formula; symmetry; case; theory; remark; calculated band gap [eV]; experimental value
PdPt4Fe; -; film, in (101) orientation,, film thickness ~11 Å; HSE12s; -; 0.00; -
Zr2SeTe3; P-3m1; 2D sheet, number of layers: 1; HISS; doubtful; 0.31; -
Pb5S2SeTe2; C2/m; (010) facet, t_film = 4.4 Å; HISS; -; 2.09; -
ZnNiBe6; R-3m; (11-20) facet, t_film = 3.7 Å; HSE12; -; 0.00; -
AlSb; F-43m; -; evGW0@r2SCAN; -; 1.86; band gap 1.62 eV (300 K)
Ti7Rh; Immm; -; BEEF-vdW; -; 0.00; -
CrCuO4; Cmcm; -; WC; -; 0.00; -
Zn2AuCa; -; film, in (010) orientation,, slab thickness of about 10 Å, indexed in the ordered cell, Ca atoms nearest the surface replaced with Mg; GGA-PBEsol; -; 0.00; -
V2HfO6; C2/m; (110) facet, t_film = 9.7 Å; HSE; -; 2.89; -
Pt3Co; -; film, in (111) orientation,, approx. thickness 11 Å, Zn instead of the outermost Co; PBEsol+DMFT; -; 0.00; -
Zn4Ca5Ge; P4/mmm; (110) facet, t_film = 5.1 Å; HSEsol; -; 0.00; -
ZnCa2NSb; P2_1/m; -; SCAN; -; 0.36; -
Mo2OsTe4; P-1; -; HSE; -; 0.78; -
α-cristobalite GeO2; P41212; -; HSE; -; 5.50; GeO2 (rutile, P42/mnm): band gap 4.68 eV (10 K, optical absorption)
Zn2Ni3Mn; P-3m1; -; HSE; -; 0.00; -
VTi2ZrN4; R-3m; (11-20) facet, t_film = 7.5 Å; HSE; -; 0.00; -
LuFrSe2; R-3m; (11-20) facet, t_film = 6.2 Å; HSE; -; 2.18; -
BaTiH4; R-3m; (11-20) surface, 3.4 Å film; r²SCAN; -; 0.00; -
BiAg2SbSe4; Imma; -; HSE; -; 0.65; -
Ta3Sr4LiO12; Im-3m; -; vdW-DF-C09; -; 2.86; -
Ga2PtY2; C2/m; -; HSE; -; 0.00; -
SnZnTi2; I4/mmm; (100) facet, t_film = 8.0 Å; r2SCAN+D3(BJ); -; 0.00; -
Fr5Cl2I3; C2/m; -; HSE; -; 4.49; -
Ti3Cr3Si2; R32; -; r²SCAN; -; 0.00; -